SnSi3 (Fmm2) | PBE | volume per atom 25.2 Å3/atom
GeMoCSn (Pmm2) | PBEsol | volume per atom 18.8 Å3/atom
alpha-LiFeO2-type lithium indium oxide | LDA | volume per atom 10.5 Å3/atom
MgZn3O4 (P3m1), -1% biaxial strain in the (0001) plane | PBEsol | volume per atom 11.7 Å3/atom
SnSi11 (R3) | PET-OMat-S (machine-learned potential) | volume per atom 21.5 Å3/atom
SnGe5 (C2/m), biaxially strained by -0.5% in the (001) plane | PET-MAD-S 1.6 (machine-learned potential) | volume per atom 24.8 Å3/atom
MgZnO2 (P3m1) | PBEsol | volume per atom 11.8 Å3/atom
NiNbSi (F-43m) | PET-OMat-S (machine-learned potential) | volume per atom 15.2 Å3/atom
BAlNP (R3m) | PBEsol | volume per atom 11.4 Å3/atom
BiMgCsH6 (P3m1) | PBEsol | volume per atom 18.2 Å3/atom
MnPdCo (P-3m1) | PBEsol (remark: not the ground state) | volume per atom 12.5 Å3/atom
SnSi5C6 (P3m1), -1% uniaxial strain along [0001] | PET-OMat-S (machine-learned potential) | volume per atom 11.3 Å3/atom
PbSi4C7 (P-6), uniaxially strained by -0.75% along [1-100] | PBE+D3(BJ) | volume per atom 13.4 Å3/atom
HfTiCoSi2 (I-4m2) | PET-OMat-S (machine-learned potential) | volume per atom 15.1 Å3/atom
HfVSn2S8 (C2/m) | PBEsol | volume per atom 21.8 Å3/atom
L12 Ag3Au (Pm-3m) | r2SCAN | volume per atom 17.3 Å3/atom
Ga2In6Te7S (Amm2) | PBE | volume per atom 31.7 Å3/atom
zinc-blende gallium nitride (F-43m), under 4.5 GPa | r2SCAN+D3(BJ) | volume per atom 11.4 Å3/atom [experimental value: GaN (P63mc) at ambient pressure: volume 11.52 Å³/atom (diffraction)]
BaZnF4 (R-3m) | PBEsol | volume per atom 14.8 Å3/atom [experimental value: BaZnF4 (Cmc21): volume 14.85 Å³/atom (295 K, diffraction)]
Au3CuSn4 (P-3m1), biaxially strained by +2% in the (0001) plane | PBE | volume per atom 23.3 Å3/atom
PbAgPtMn (F-43m) | PBEsol | volume per atom 17.8 Å3/atom
InAg2N2I (I-4m2), biaxially strained by +1% in the (001) plane | SevenNet-0 (machine-learned potential) | volume per atom 18.3 Å3/atom
AlIn4BN6 (P3m1) | PET-OMAD-S (machine-learned potential) | volume per atom 13.1 Å3/atom
GaRbCs2F6 (Fm-3m) | PBE | volume per atom 20.4 Å3/atom
ZrHf4C4P (R3m) | LAK | volume per atom 13.8 Å3/atom
tantalum carbide (R3m) | optB88-vdW | volume per atom 13.1 Å3/atom [experimental value: TaC (Fm-3m): volume 11.04 Å³/atom (diffraction)]
WZ indium phosphide, biaxially strained by -3% in the (11-20) plane | GFN1-xTB (tight binding) | volume per atom 25.9 Å3/atom [experimental value: unstrained InP (F-43m): volume 25.41 Å³/atom (diffraction)]
Ga4PN3 (P-43m), at 5 GPa | LDA | volume per atom 12.6 Å3/atom
InB2P3 (R3) | PBE | volume per atom 16.2 Å3/atom
lanthanum lutetium oxide (P3m1), biaxially strained by +1.6% in the (0001) plane | PBEsol | volume per atom 14.3 Å3/atom
NiSb2 (Pnnm), -1.6% biaxial strain in the (010) plane | PBEsol | volume per atom 20.2 Å3/atom [experimental value: unstrained NiSb2 (Pnnm): volume 20.95 Å³/atom (diffraction)]
Ta2Hf3Si (P63/mmc) | PET-OMat-S (machine-learned potential) | volume per atom 20.1 Å3/atom